| formula | symmetry | case | theory | result | experiment |
|---|---|---|---|---|---|
| Cu₂InAl₃ | Fmm2, #42 | under +0.75% shear between [001] and [010] | AM05 | mean density of states in a window of roughly ±0.2 eV centred on EF 0.341 states/eV per atom; ΔE vs. the undeformed cell 0.098 meV atom⁻¹; σ_shear 0.319 GPa | - |
| tetragonal titanium hydride | - | -1.6% biaxial strain parallel to (001) | PBEsol | calculated band-gap energy 0.00 eV | unstrained TiH2 (Fm-3m): band gap = 0 eV (metallic, no gap) |